Computed values

PBEsol ΔSCF predicts that PbFCl-type strontium fluoroiodide has a Stokes shift energy of trivalent cerium of 0.15 eV and an E_CBM − E(Ce³⁺ 5d) of 1.75 eV.

RPBE energies in a Boltzmann average over cells with 0 to 3 CO predicts that the Ag3Pd/Ag(111) slab strained by −1% and held at 150 °C has a coverage of CO of 0.039 ML.

PBEsol predicts that W2ReSi6 in Immm, orthorhombic has a volume per atom of 13 Å³/atom.

r²SCAN predicts that YNiC2 in Amm2, orthorhombic has a theoretical density of 5.88 g cm⁻³, a cohesive energy per atom of 6.44 eV per atom and a density of states at the Fermi level of 0.269 per eV per atom.

PBE gives La3Tl in Pm-3m a volume per atom of 33 Å³/atom. Measurements on La3Tl (Pm-3m) find a volume of 33.75 Å³/atom (diffraction).

r2SCAN+rVV10 gives KTa(BO3)2 in R-3, rhombohedral a theoretical density of 4.59 g cm⁻³, an energy above the lowest-energy combination of other phases of 24 meV atom⁻¹ and a cohesive energy per atom of 6.70 eV per atom.

r²SCAN gives W3ReB4 in Imm2, orthorhombic a magnetic moment of 0.0 Bohr magnetons per atom.

Our DFT code (PBEsol) predicts that Si: silicon with 2 Cu and 1 H added, in charge state −1, structure ef4358 has an energy referenced to the starting point of -0.21 eV.

PET-MAD predicts that the (210) surface of MgPdPt in Pnma has a MLIP molecular adsorption energy of CH4 (MLIP-relaxed structures) of -0.17 eV and a MLIP energy of adjacent coadsorbed CH4 fragments (MLIP-relaxed structures) of -0.05 eV.

PBE predicts that the (10-13) surface of LiYGa4 in P-6m2 has a γ_surf of 0.9 J/m^2.

PBEsol predicts that SmCdSn in Pnma (remark: 4f moments left out) has a magnetic moment of 0.0 Bohr magnetons per atom.

HSE06+D3 gives CuAlTeSe in I212121 a magnetic moment of 0.0 Bohr magnetons per atom.

VASP (PBEsol, Makov-Payne) predicts that Se in Al28Ga20N48 at +1% strain has a (+/−) CTL depth of -0.607 eV, an effective electron correlation energy U of 1.30 eV and a vertical ionization energy of the defect of 0.00784 eV.

RPBE predicts that a (100)-oriented surface of B2 MnZn has an E_ads of OH (RPBE) of -1.22 eV, an adsorption energy of atomic chlorine at the GGA-RPBE level of -1.99 eV and a RPBE adsorption energy of Cl relative to that of OH of -0.77 eV.

r2SCAN+rVV10 predicts that TlBi(AsO4)2 in I-4m2, tetragonal has a magnetic moment of 0.0 Bohr magnetons per atom.

r²SCAN gives ZnAl in P4/mmm, tetragonal a magnetic moment of 0.0 Bohr magnetons per atom.

PET-MAD corrected by r2SCAN+U, by classical dynamics gives Sr6Ni4Ga2O17 in P-1, triclinic (element: O, temperature: 1200, vacancies: 2) a log₁₀ Dtr of O (or upper bound) at 1200 K for a vacancy fraction of 2% on its sublattice (classical MD, DFT-corrected potential) of -5.89 cm²/s, a log₁₀ σ_O (ionic, 1200 K, 2% of O sites vacant, value or upper limit) of -0.25 log₁₀ of S/cm and an Arrhenius barrier E_act for O diffusion at a vacancy fraction of 2% on O sites, by MD with a DFT-corrected force field of 0.12 eV.

r²SCAN gives KLaBe4N4 in P4/mcc a magnetic moment of 0.0 Bohr magnetons per atom.

mBJ predicts that NaYO2 (sodium yttrium oxide) in R-3m, rhombohedral has a theoretical mBJ band gap indirectness (E_dir − Eg) of 0.27 eV.

r²SCAN gives a (110)-oriented surface of BaPbP in P4/nmm, tetragonal an electron work function of 3.4 eV.

HSE06 predicts that Hg2AsCl2 in C2/m has a theoretical electronic band gap of 2.3 eV.

r²SCAN gives LaGdAc2O6 in Pm, monoclinic a maximum atomic magnetic moment μ_max of 6.84 μB, a μ0M of 0.00 T and an energy advantage of parallel spin alignment over the best alternative arrangement of -1 meV per magnetic atom.

Our DFT code (PBEsol) predicts that InP: the InP(110) surface with 2 O, 1 Si and 2 H added, structure 5cbb3e has an energy referenced to the starting point of -2.80 eV.

r²SCAN gives AuBe55 in P-6, hexagonal a magnetic moment of 0.0 Bohr magnetons per atom.